{"formula": "Nb2Mo2Se5Te3", "sg": "P3m1", "xc": "r2SCAN+rVV10", "volume per atom [Å^3/atom]": 23.4}
{"formula": "trigonal InAlP2", "sg": "P3m1", "xc": "PBEsol", "volume per atom [Å^3/atom]": 22.8}
{"formula": "rhombohedral Ba3Lu4O9", "sg": "R3", "case": "under biaxial strain of +2.4% in the (10-10) plane", "xc": "r2SCAN", "volume per atom [Å^3/atom]": 16.7, "experiment": "unstrained Ba3Lu4O9 (R3): volume = 16.24 Å³/atom (diffraction)"}
{"formula": "tetragonal KTaP2", "sg": "I-42d", "xc": "WC", "volume per atom [Å^3/atom]": 30.3}